{"compound": "AlAs6In5", "space_group": "Cm, No. 8", "system": "-1.5% uniaxial strain along [100]", "method": "r2SCAN", "theoretical smallest direct gap [eV]": 0.429}
{"compound": "rutile ferrous fluoride", "system": "+2% biaxial strain in the (001) plane, other dimensions held", "method": "HSE06", "theoretical smallest direct gap [eV]": 3.864, "largest spin moment on one atom [μB]": 3.733, "experimental value": "unstrained FeF2 (P42/mnm): ordered moment 4 μB (for Fe, 23 K)"}
{"compound": "Li2TaNbS6", "space_group": "R3", "system": "+2% biaxial strain in the (0001) plane", "method": "HSE06@PBE", "theoretical smallest direct gap [eV]": 1.900}
{"compound": "Al3AsBi2Ga3Sb3", "space_group": "Cm, No. 8", "system": "at 6 GPa", "method": "HSE06", "theoretical smallest direct gap [eV]": 1.351}
{"compound": "AgCl2Na", "space_group": "R-3m, No. 166", "method": "HSE06@PBE", "theoretical smallest direct gap [eV]": 4.091}
{"compound": "Cl12Cs4HfSn", "space_group": "R-3m, No. 166", "method": "HSE06@PBE", "theoretical smallest direct gap [eV]": 4.346}
{"compound": "scandium tantalate", "space_group": "P-4m2, No. 115", "system": "at 10 GPa", "method": "LDA (VWN)", "theoretical smallest direct gap [eV]": 3.054}
{"compound": "TlSe-type thallium monosulfide", "system": "at 2 GPa", "method": "r2SCAN", "theoretical smallest direct gap [eV]": 1.149, "experimental value": "TlS (TlS II, α-NaFeO2 type, R-3m): optical gap 1.0 eV (298 K, metastable high-pressure phase, measured at ambient pressure; approximate, ±0.1 eV, optical absorption)"}
{"compound": "alpha-quartz silicon dioxide", "system": "-3.6% uniaxial strain along [0001]", "method": "PBE+D3", "theoretical smallest direct gap [eV]": 6.095, "experimental value": "unstrained SiO2 (P42/mnm): optical gap 8.75 eV (single crystal, 290 K, optical absorption threshold)"}
{"compound": "MoSe4W", "system": "sheet", "method": "LAK", "theoretical smallest direct gap [eV]": 1.724}
{"compound": "MgAl2O4 spinel", "space_group": "Fd-3m", "method": "PBE", "theoretical smallest direct gap [eV]": 5.380}
{"compound": "Al3P2As", "space_group": "Imm2", "system": "+2.4% biaxial strain in the (001) plane", "method": "HSE06@PBE", "theoretical smallest direct gap [eV]": 2.320}
{"compound": "As3Ga5InP3", "space_group": "Pm, No. 6", "system": "+2% uniaxial strain along [001]", "method": "PBE0@PBE", "theoretical smallest direct gap [eV]": 2.031}
{"compound": "ZrS2", "space_group": "I41/amd", "method": "HSE06@PBE", "theoretical smallest direct gap [eV]": 1.482}
{"compound": "PdPtS2Se2", "system": "sheet, +2.25% uniaxial strain along a shortest lattice vector, other dimensions held", "method": "HSE06@PBE", "theoretical smallest direct gap [eV]": 2.288}
{"compound": "Li2Mg2NP", "space_group": "R3m", "method": "r²SCAN+rVV10", "theoretical smallest direct gap [eV]": 1.157}
{"compound": "tungsten sulfoselenide", "space_group": "P-6m2, No. 187", "system": "+2.4% biaxial strain in the (0001) plane, other dimensions held", "method": "PBE+D3(BJ)", "theoretical smallest direct gap [eV]": 1.238, "experimental value": "WSeS (alloy, P63/mmc): optical gap 1.77 eV (1 layer, micro-photoluminescence peak)"}
{"compound": "Al2BiLaO6", "space_group": "R32, No. 155", "system": "-1% biaxial strain in the (0001) plane", "method": "r2SCAN", "theoretical smallest direct gap [eV]": 3.417}
{"compound": "In6Se7", "space_group": "P21/m", "method": "HSE06@PBE", "remark": "doubtful: the step to a band edge, which was taken from another method's bands, may not hold here", "theoretical smallest direct gap [eV]": 0.563, "experimental value": "smallest direct gap 0.77 eV (300 K, microthermoreflectance)"}
{"compound": "Al7As2N2P3", "space_group": "Imm2, No. 44", "method": "LAK", "theoretical smallest direct gap [eV]": 0.890}
{"compound": "strontium titanium oxide", "space_group": "R3m, No. 160", "method": "GW (G0W0@PBE)", "theoretical smallest direct gap [eV]": 4.222, "experimental value": "SrTiO3 (cubic perovskite, Pm-3m): smallest direct gap 3.77 eV (single crystal, 300 K, spectroscopic ellipsometry)"}
{"compound": "aluminum arsenide", "method": "HSE06+SOC", "theoretical smallest direct gap [eV]": 2.542, "experimental value": "smallest direct gap 3.14 eV (zincblende, 300 K, transmission)"}
{"compound": "S3SeZn4", "space_group": "P-43m, No. 215", "system": "at 15 GPa", "method": "HSE06@PBE", "theoretical smallest direct gap [eV]": 3.395}
{"compound": "rutile SnO2", "space_group": "P42/mnm", "system": "+2% biaxial strain in the (001) plane", "method": "HSE06@PBE", "theoretical smallest direct gap [eV]": 2.169, "experimental value": "unstrained SnO2 (tetragonal, P42/mnm): band gap 3.6 eV"}